First-principles data

DFT-PBE gives Ga3Al2BP6 (space group Cm) a mean high-frequency relative permittivity of 9.960.

DFT-HSE06 predicts that Te incorporated on the Br sublattice (TeBr) in a sheet of NiBr2 (1 in 24) has a computed maximum bandgap in the neighbourhood of the Fermi energy of 1.396 eV, a computed energy separation between the highest filled and lowest empty states of 0.830 eV, a total magnetic moment per cell of 23 μB and a max. atomic spin moment ms of 1.596 μB.

DFT-PBE gives orthorhombic Rb2PbO3 (space group No. 36) a cell length a of 11.16 angstrom, a b-axis lattice constant of 7.481 angstrom and a lattice constant c of 6.137 angstrom. In the lab, Rb2PbO3 (Cmc21) shows a = 10.84, b = 7.49, c = 6.01 Å (on the paper's own axes).

SCAN gives the (110) surface of CuTlSe2 (space group I-42d) (8.3 Å film) an electron affinity of 4.81 eV.

r2SCAN+rVV10 predicts that a sheet of rhombohedral GeSb2S2Te2 (space group No. 160) (1 layer) (remark: doubtful) has a valence band maximum below the vacuum level of 6.27 eV.

DFT-PBE predicts that Co incorporated on the Ru sublattice (CoRu) in marcasite-type RuAs2 (space group No. 58) (1 in 8) has a max. atomic spin moment ms of 0.669 μB.

DFT-PBEsol predicts that a (110) film of InP (about 8 Å thick, with N for the outermost P) has an electron affinity of 4.65 eV.

DFT-PBEsol predicts that Co incorporated on the Ag sublattice (CoAg) in chalcopyrite AgAlS2 (1 in 8) has a cell length a of 5.570 angstrom, a lattice constant c of 10.45 angstrom, a ⟨dNN⟩ (dopant site, 4-fold coordination) of 2.281 angstrom and a relative change in mean atomic volume of -2.068 %.

MACE-MPA-0 (machine-learned potential) predicts that tetragonal CsTlIBr2 (space group No. 123) has a formation energy per atom of -1.19 eV per atom.

DFT-PBEsol predicts that AlGaZnO4 (space group Imma) has a mean high-frequency relative permittivity of 3.810 and a zero-frequency electronic refractive index (directional average) of 1.952.

DFT-PBEsol gives a trigonal MgHg2S3(11-20) slab (space group No. 156) (8.2 Å film) an electron affinity of 4.54 eV.

DFT-r2SCAN gives a rock salt RbF(001) slab (space group No. 225) (17.2 Å film) a computed bandgap energy of 5.65 eV. Experiment gives bulk RbF (rock salt, Fm-3m) a band gap of 10.3 eV (mostly low-temperature values).

DFT-PBEsol gives rhombohedral In2GaAl2As5 (space group No. 160) a cell length a of 4.128 angstrom, a lattice constant c of 50.71 angstrom, a ρ of 4.846 g/cm^3, an average nearest-neighbor distance ⟨dNN⟩ of 2.500 angstrom and a shortest nearest-neighbor distance of 2.447 angstrom.

DFT-r2SCAN gives a 2H-ZnS(10-10) slab (13.1 Å film) an average nearest-neighbor distance ⟨dNN⟩ of 2.288 angstrom, a film thickness (nucleus to nucleus) of 11.28 angstrom and a shortest nearest-neighbor distance of 2.203 angstrom.

DFT-r2SCAN predicts that monoclinic Sc4AlN5 (space group No. 12) has a computed bandgap energy of 0.63 eV.

DFT-PBE predicts that the (11-20) surface of ZnSiN2 (space group R3m) (6.2 Å film) has a surface energy γ of 1.01 J/m².